Computed values

diamond cubic Si (Fd-3m), Fe_i-B_Si associate, charge +1, spin 2, about Cs symmetry, nucleus: Si with 4 Si at 2.37 to 2.45 Å and 1 Fe at 2.49 Å, 2.49 Å from the atom with the most spin by PBEsol on HSE06 geometries → local spin population from Voronoi analysis 0.082 electrons
the aqueous cleavage of the Si-O bond of SiF3-OSi(NH2)3 (a cluster model of silicon oxynitride) by HF, 3 further explicit waters, etchant at 1 mol/L, associative path by ωB97M-V/SMD//B3LYP-D4 (remark: this method missed its lab check; no saddle was found, so a constrained structure stands in for it; in ωB97M-V/SMD it lies below a neighboring minimum, so is no barrier from that side) → Gibbs free energy change at 25 °C from the separated reactants to transition state 1 (Si-O bond-forming step) 10.1 kJ mol⁻¹
clean Cu(111) surface, reaction HfCl4 → HfCl3* + Cl* at a full inhibitor layer of hexafluoroacetylacetone (enol) (bound by Hhfac → C5HO2F6* + ½ H2; 2.7 per nm²), less one molecule per cell,, 1.48 nm² of surface per supercell by r2SCAN+rVV10 (remark: not checked against measurements; the inhibitors move aside, over an unknown barrier) → ETS relative to the separated reactants -1.02 eV, barrier height measured from the adsorbed state 0.22 eV, increase in TS energy caused by the inhibitor, relative to the uninhibited surface, each at its best site 0.09 eV, energy of the adsorbed products relative to the separated reactants -1.15 eV
reaction Co(acac)* → Co(CH3C(O)CHC(CH2)O)* + H* on Co(0001), acac: acetylacetonate by harmonic transition-state theory on RPBE//rev-vdW-DF2 → base-10 logarithm of the forward reaction rate constant in s⁻¹ at 200 °C 10.4, base-10 logarithm of the forward reaction rate constant in s⁻¹ at 300 °C 10.9, base-10 logarithm of the forward reaction rate constant in s⁻¹ at 400 °C 11.2, common logarithm of the rate constant of the back reaction in s⁻¹ per site, at 300 °C and unit coverages 9.5
layered hexagonal (held flat) AlN with Y on 16.7% of the cation sites, with the dopants filling adjacent basal planes in turn, stress-free, Al40Y8N48 cell by r2SCAN+rVV10 (remark: not checked against measurements) → ΔE relative to wurtzite 238.6 meV per formula unit
hexagonal close-packed Ru, V_Ru-mediated Pd_Ru diffusion, path: the lowest for long-range travel by DFT-PBEsol (remark: a rival form or path lies close; this method missed its lab check) → lowest principal value of the migration dipole tensor, P_saddle − ⟨P_ground⟩ with the ground state averaged over its orientations (positive when it dilates the lattice) 0.8 eV, second-largest eigenvalue of the migration dipole tensor P_sad − ⟨Pgs⟩, ground state averaged over its orientations, positive sign for dilation 1.3 eV, highest principal value of the activation elastic dipole tensor (saddle point minus orientation-averaged ground state, positive for expansion) 13.9 eV
β-Si3N4, Au_Si, M_tot = 2 μ_B at q = +1, M_tot = 1 μ_B at q = 0 by HISS (remark: the spin is unsure; such barriers missed their lab check, and real ones can be far lower) → ΔEb for hole capture, q = 0 (classical, from potential energy curves along the configuration coordinate) 0.00 eV, Marcus hole-capture barrier, q = 0 0.00 eV
gas-phase dissociative electron attachment e⁻ + Mo(cod)(CO)3 → Mo(CO)3⁻ + cod, cod: 1,5-cyclooctadiene by B2GP-PLYP-D3(BJ)//ωB97X-D3(BJ) (remark: not checked against measurements) → reaction threshold energy from thermochemistry at 0 K 1.24 eV
cubic BAs (F-43m), Al_B, growth conditions chosen to minimise the dopant's formation energy, chemical potentials of -1.25 eV (Al) and -0.24 eV (B) referenced to the elements by r2SCAN with HSE06 band edges (remark: not checked against measurements) → ΔEf(q = 0) with the Fermi energy at the VBM 2.06 eV, defect formation energy at mid-gap 2.06 eV
electron-attachment-induced cleavage of vapor-phase CrCl3 into neutral CrCl2 and the atomic chlorine anion by r2SCAN-D4//ωB97X-D3(BJ) (remark: not checked against measurements) → reaction threshold energy from thermochemistry at 0 K -0.28 eV
zinc-blende AlP (F-43m), Ge on P's site by DD-RSH-CAM (remark: this method missed its lab check on levels) → zero-phonon energy for electron capture at a centre of charge 0 1.48 eV, Franck–Condon shift for electron capture at charge 0 0.42 eV, mean phonon energy of the q → q − 1 electron-capture transition with q = 0 43 meV, Huang–Rhys factor S (lower bound, electron capture, q = 0) 9.7, classical electron capture barrier for charge state 0 0.68 eV, luminescence band maximum for radiative capture of an electron by the defect with charge 0 1.06 eV
Cr2Ti (Fd-3m) by RPBE → unit-cell parameter a 6.9099 Å [experiment: a = 6.943 Å]